Simulation summary

Within HSE06 hybrid DFT, tetragonal NbAgRb$_2$O$_4$ (space group I$\bar{4}$2m) is found to have a calculated minimum direct band gap of 3.651 eV and an orientationally averaged effective hole mass (harmonic average) of 2.029 m₀. monoclinic C$_{16}$H$_{10}$HgN$_4$S$_4$ (space group C2) (at 1 GPa) was studied in HSE06+D3, where its cell volume per atom equals 11.8 Å³/atom. Experimentally, C16H10HgN4S4 (C2) at ambient pressure has a volume of 12.51 Å³/atom (105 K, diffraction). Within AFQMC, tetragonal BeMg$_3$N$_2$O (space group P4/mmm) is found to have a cohesive energy per atom of 4.434 eV atom⁻¹. Within DFT (PBEsol), tetragonal Al$_3$CoAg$_2$Mo$_2$ (space group P4mm) (remark: without LO-TO splitting) is found to have a top zone-centre optical mode of 379 cm-1. tetragonal FeSbO$_4$ (space group I4$_1$md) (+2.4% biaxial strain in the (001) plane, other dimensions held) was studied in r2SCAN+rVV10, where its highest spin moment of any atom equals 4.037 Bohr magnetons. hexagonal Ir$_3$YSi$_2$ (space group P6/mmm) was studied in HSE06 hybrid DFT, where its DOS within ~0.2 eV of E$_F$ equals 0.209 states/eV per atom, its VRH shear modulus G equals 137.3 GPa, its aggregate Young's modulus Y (VRH) equals 343.2 GPa, its elastic stiffness coefficient c$_{11}$ equals 406.9 GPa, its elastic stiffness coefficient c$_{12}$ equals 105.4 GPa and its elastic stiffness coefficient c$_{13}$ equals 139.6 GPa. monoclinic ScBr$_2$I (space group C2/m) (+1.2% biaxial strain in the (001) plane) was studied in r2SCAN+D3(BJ), where its orientationally averaged effective hole mass (harmonic average) equals 0.751 m₀, its ΔE vs. the undeformed cell equals 1.231 meV atom⁻¹ and its average in-plane stress (tensile positive) equals 0.546 GPa. hexagonal Sc$_2$MgGeO$_6$ (space group P$\bar{6}$m2) was studied in DFT (PBEsol), where its formation energy per atom equals -2.78 eV atom⁻¹. monoclinic ordered Ta$_{0.3}$Nb$_{0.7}$ (space group C2/m) (+1% biaxial strain in the (010) plane) was studied in PET-MAD-S 1.6 (machine-learned potential), where its ΔE vs. the undeformed cell equals 1.016 meV atom⁻¹ and its average in-plane stress (tensile positive) equals 0.906 GPa. Within DFT-LDA, tetragonal ZnNi$_3$ (space group I4/mmm) is found to have a DOS within ~0.2 eV of E$_F$ of 1.086 states/eV per atom, a spin polarization near the Fermi level of -39.04 % and a highest spin moment of any atom of 0.334 Bohr magnetons. Within DFT-LDA, monoclinic SnNaCl$_3$ (space group Pm) is found to have an electron effective mass m* of 0.81 m₀. orthorhombic Ga$_3$Co$_4$Mn (space group Pmmm) (+2.4% biaxial strain in the (100) plane, other dimensions held) was studied in DFT (PBEsol), where its DOS within ~0.2 eV of E$_F$ equals 0.573 states/eV per atom, its spin polarization near the Fermi level equals 41.69 %, its highest spin moment of any atom equals 2.928 Bohr magnetons and its average in-plane stress (tensile positive) equals 9.236 GPa. Within rVV10, triclinic C$_{14}$H$_{10}$B$_2$Cl$_4$O$_4$ (space group P$\bar{1}$) is found to have a lowest ω$_{opt}$(Γ) (< 0 if imaginary) of 56.77 cm-1. tetragonal MoIn$_2$O$_6$ (space group I$\bar{4}$2m) was studied in DFT (PBEsol) (remark: without LO-TO splitting), where its top zone-centre optical mode equals 946 cm-1. Within r2SCAN meta-GGA, trigonal Hg$_4$PbS$_5$ (space group P3m1) (remark: doubtful) is found to have a formation energy per atom of -0.24 eV atom⁻¹. Within DFT (PBEsol), Na2NiSnO4 (space group P2/m) (spins up-up-down) is found to have a mean nearest-neighbour distance of 2.155 Å. trigonal Pt$_2$Co$_5$Mn$_3$ (space group P3m1) was studied in PET-OMat-S (machine-learned potential), where its VRH shear modulus G equals 106.8 GPa, its aggregate Young's modulus Y (VRH) equals 270.6 GPa, its elastic stiffness coefficient c$_{11}$ equals 370.1 GPa, its elastic stiffness coefficient c$_{12}$ equals 133.4 GPa, its elastic stiffness coefficient c$_{13}$ equals 102.9 GPa and its elastic stiffness coefficient c$_{33}$ equals 328.6 GPa. Within r2SCAN meta-GGA, rhombohedral BeMg$_5$SSe$_5$ (space group R3) (remark: without LO-TO splitting) is found to have a top zone-centre optical mode of 437 cm-1. orthorhombic Gd$_3$CaSe$_4$ (space group Cmmm) was studied in r2SCAN meta-GGA (remark: not the ground state), where its DOS within ~0.2 eV of E$_F$ equals 0.548 states/eV per atom, its spin polarization near the Fermi level equals -16.32 %, its VRH shear modulus G equals 39.13 GPa, its aggregate Young's modulus Y (VRH) equals 99.35 GPa, its highest spin moment of any atom equals 7.088 Bohr magnetons and its Voigt-Reuss-Hill Poisson ratio ν$_{VRH}$ equals 0.270. orthorhombic CaCd$_3$O$_4$ (space group Cmmm) (+1% biaxial strain in the (001) plane, other dimensions held) was studied in MS-B86bl, where its ΔE vs. the undeformed cell equals 2.071 meV atom⁻¹ and its average in-plane stress (tensile positive) equals 2.600 GPa. Within DFT (PBEsol), monoclinic HgSbSe$_2$I (space group C2/m) is found to have an orientationally averaged effective hole mass (harmonic average) of 0.455 m₀. Within OFR2, monoclinic AlPdLa (space group C2/m) is found to have a calculated E$_{gap}$ of 0.00 eV. Ca2AuO2Cl (space group R-3m) was studied in HSE06 hybrid DFT, where its formation energy per atom equals -2.20 eV atom⁻¹. rhombohedral MgB$_2$GeO$_6$ (space group R$\bar{3}$) (+1.5% shear strain between [1-100] and [0001]) was studied in TPSS, where its orientationally averaged effective hole mass (harmonic average) equals 1.483 m₀, its ΔE vs. the undeformed cell equals 0.429 meV atom⁻¹ and its τ equals 1.062 GPa. tetragonal MgTl$_2$H$_4$ (space group I4/mmm) was studied in MACE-MPA-0 (machine-learned potential), where its cell volume per atom equals 16.2 Å³/atom. Hf3TiAu6 (space group Amm2) was studied in PBEsol+DMFT, where its maximum PM-phase persistent d-shell moment equals 0.766 Bohr magnetons, its max. instantaneous d moment equals 1.778 Bohr magnetons and its QP mass enhancement equals 1.335. Within PET-MAD-S 1.6 (machine-learned potential), hexagonal MgBaNH (space group P6$_3$mc) is found to have a VRH shear modulus G of 35.10 GPa, an aggregate Young's modulus Y (VRH) of 85.68 GPa, an elastic stiffness coefficient c$_{11}$ of 98.57 GPa, an elastic stiffness coefficient c$_{12}$ of 32.38 GPa, an elastic stiffness coefficient c$_{13}$ of 30.29 GPa and an elastic stiffness coefficient c$_{33}$ of 79.57 GPa. Within DFT (PBEsol), rhombohedral V$_2$Ti$_2$C$_3$N (space group R$\bar{3}$m) is found to have a DOS within ~0.2 eV of E$_F$ of 0.440 states/eV per atom, a VRH shear modulus G of 214.8 GPa, an aggregate Young's modulus Y (VRH) of 522.2 GPa, an elastic stiffness coefficient c$_{11}$ of 583.5 GPa, an elastic stiffness coefficient c$_{12}$ of 145.5 GPa and an elastic stiffness coefficient c$_{13}$ of 186.1 GPa. In the lab, V2Ti2C3N (alloy, Fm-3m) shows a Young's modulus of 450 GPa (sound velocity). monoclinic WNbSe$_4$ (space group Cm) was studied in LAK, where its DOS within ~0.2 eV of E$_F$ equals 0.423 states/eV per atom. Within PET-MAD-S 1.6 (machine-learned potential), ferroelectric NbLiO$_3$ is found to have a cell volume per atom of 10.5 Å³/atom. When it is measured, the volume is 10.62 Å³/atom (300 K, diffraction). Within DD-r2SCANH, HfGe2Si3N8 (space group Cc) is found to have a calculated minimum direct band gap of 5.290 eV. Within r2SCAN+D3(BJ), monoclinic C$_{16}$F$_8$I$_2$ (space group P2$_1$/c) is found to have an a of 11.76 Å, a b of 5.023 Å, a cell length c of 14.41 Å, a theoretical density of 2.549 g/cc, a mean nearest-neighbour distance of 1.378 Å and a conventional unit cell angle β of 113.8 °. Measurements on C16F8I2 (P21/c) find a = 11.826, b = 5.078, c = 14.472 Å (single crystal, 123 K, single-crystal X-ray diffraction, on the paper's own axes).